Task: estimate the PBEsol result for monoclinic ordered Sc0.5Al0.5N [C2/m] ((010) plane strained biaxially by +0.8%).
Answer: volume 9.9 Å^3/atom

Task: estimate the PBE result for trigonal TiO2 (titanium dioxide) [P3121].
Answer: volume 20.1 Å^3/atom
In the lab, TiO2 (P42/mnm) shows a volume of 10.41 Å³/atom (diffraction).

Q: What does PBE give for antiperovskite Ni3CdN?
A: The volume is 11.5 Å^3/atom.
Experimentally, it has a volume of 11.40 Å³/atom (diffraction).

Q: What does CHGNet 0.3.0 (machine-learned potential) give for rhombohedral LiMg2Mn3O8 [R3m] ((0001) plane strained biaxially by -3.6%)?
A: The volume is 10.2 Å^3/atom.

Task: estimate the r2SCAN result for orthorhombic La2Ti2O7 (lanthanum dititanate) [Cmc21] ((001) plane strained biaxially by +3%).
Answer: volume 13.1 Å^3/atom
As measured, unstrained La2Ti2O7 (P21) has a volume of 12.65 Å³/atom (diffraction).

Q: What does PBEsol give for tetragonal Pb2SbVO6 [P4/mmm]?
A: The volume is 12.7 Å^3/atom.

Q: What does r2SCAN give for orthorhombic ordered Ge0.5Si0.5O2 [Cmmm] (under uniaxial strain of +2% in the [100] direction)?
A: The volume is 8.7 Å^3/atom.

Task: estimate the MACE-MPA-0 (machine-learned potential) result for Ti2Nb3N5 [R-3m].
Answer: volume 10.4 Å^3/atom